DFT results

Within MS2, chalcopyrite ZnGeAs2 [I-42d] is found to have a bulk modulus B_0 of 71 GPa. Within PET-OMat (a learned potential that was trained on PBE), at its own relaxed structure and not DFT's, LuAg2 [I4/mmm] is found to have a volume per atom of 20.5 Å³ per atom. D022 Al3Ta [#139] was studied in AM05, where its ΔH_f equals -0.32 eV atom⁻¹. When it is measured, the formation enthalpy is -95.3 kJ/mol, or -0.247 eV/atom (298 K, Knudsen effusion mass spectrometry). CuRbSe3Zr [#63] (on the r2SCAN+rVV10 structure) was studied in an optimally tuned hybrid with spin-orbit coupling, where its calculated direct band gap equals 1.24 eV. In the lab, it shows a band gap of 0.95 eV (diffuse reflectance).